## Ca6SSe3Te2 (space group C2/m)
hybrid DFT (HSE06) results
average volume per atom: 27.8 Å³/atom

## stibnite Sb2S3 (space group Pnma)
rev-vdW-DF2 results
average volume per atom: 24.2 Å³/atom
observed: volume = 24.38 Å³/atom (293 K, diffraction)

## α-AgSbS2 (space group C2/c), -1.2% biaxial strain in the (100) plane
DFT (r2SCAN) results
average volume per atom: 23.9 Å³/atom
observed: unstrained AgSbS2 (C2/c): volume = 23.17 Å³/atom (diffraction)

## Zr2CuAl (space group P4/mmm)
DFT (r2SCAN) results
average volume per atom: 18.0 Å³/atom

## ordered Mg0.5Zn0.5O (space group Cm)
DFT-LDA results
average volume per atom: 11.6 Å³/atom

## titanite-type CaGe2O5 (space group C2/c), at 12 GPa
MACE-MPA-0 (machine-learned potential) results
average volume per atom: 11.0 Å³/atom
observed: CaGe2O5 (P1) at ambient pressure: volume = 11.28 Å³/atom (diffraction)

## epsilon-Co3N, +0.8% biaxial strain in the (10-10) plane
DFT (PBEsol) results
average volume per atom: 9.3 Å³/atom

## Co12Cu3Pd (space group P-6m2)
EAM (force field) results
average volume per atom: 11.5 Å³/atom